DFT results

We ran PBEsol on gallium phosphide (R-3m) and found that its volume is 20.2 Å³ per atom. Experiment gives GaP (F-43m) a volume of 20.24 Å³/atom (diffraction).

We ran EAM (force field) on PtCoFe6 (R-3m) and found that its elastic constant C44 is 73.75 GPa, its Poisson's ratio (Hill average) is 0.322, its longitudinal speed of sound in a polycrystal is 5.561 km/s, its transverse speed of sound in a polycrystal is 2.852 km/s and its elastic Debye temperature is 420.8 K.

When ordered WGe0.5Si1.5 (Amm2) is calculated with SevenNet-0 (machine-learned potential), the volume is 14.1 Å³ per atom.

When GeAs2S2Te2 (R-3m) (keeping the GeSb2S2Te2 lattice) is calculated with rev-vdW-DF2, the mean distance to the nearest neighbour is 2.814 Å and the mean distance from the As site to its 3 nearest neighbours is 2.834 Å.

When Li2Au3H6 (C2/m) is calculated with SevenNet-l3i5 (machine-learned potential), the energy of formation is 0.00 eV per atom.

We ran PBE on In6AlSb7 (Cm) and found that its energy of formation is -0.13 eV per atom.

When chromium tribromide (R-3) (-1% [1-100] uniaxial strain) is calculated with rev-vdW-DF2, the largest spin moment on one atom is 2.902 μB, the energy relative to the unstrained cell is 0.495 meV/atom and the uniaxial stress, positive in tension is -0.556 GPa. Experiment gives CrBr3 (R-3) an ordered moment of 2.74 μB (for Cr, extrapolated to 0 K, by neutron diffraction, on a powder).

When VTiSi (F-43m) is calculated with MACE-MPA-0 (machine-learned potential), the lowest optical phonon at the zone centre (negative if imaginary) is 205.2 cm⁻¹.

We ran rVV10 on PtSeTe (P3m1) (at 1.5 GPa) and found that its volume is 23.3 Å³ per atom.

When Sr2CuWO6 (I4/m) is calculated with LDA, the volume is 11.9 Å³ per atom. As measured, Sr2CuWO6 (I4/m) has a volume of 12.40 Å³/atom (diffraction).

We ran PBE on Li2TaNbO6 (C2/c) (remark: doubtful: it includes the strain energy of another functional's geometry) and found that its energy relative to the C2 order is -0.015 meV/atom.

We ran PBE on α′-Ag3In (Pm-3m) and found that its lattice constant a is 4.236 Å, its density is 9.576 g/cm³, its mean distance to the nearest neighbour is 2.995 Å, its shortest distance from In to its first shell of neighbours is 2.995 Å and its longest distance from In to its first shell of neighbours is 2.995 Å. Experiment gives Ag3In (Pm-3m) a = 4.144 Å (diffraction).

We ran LDA on MnBi2P2I2 (R-3m) and found that its largest spin moment on one atom is 3.991 μB.

When HfZrNb2O8 (Pmm2) (under biaxial strain of +1% in the (001) plane) is calculated with PBE (remark: doubtful: the average over energy may be far from the value at the Fermi level itself, and can even change the other way), the density of states within about 0.4 eV of the Fermi level is 0.495 states/eV per atom.

We ran PBE on FePt2Ni (Pmmm) (+2.4% axial strain along [001] at fixed cross-section) and found that its net moment is 1.08 μB per atom.

We ran Tersoff (force field) on Si7C (P-43m) (+3% [001] uniaxial strain) and found that its volume is 17.1 Å³ per atom.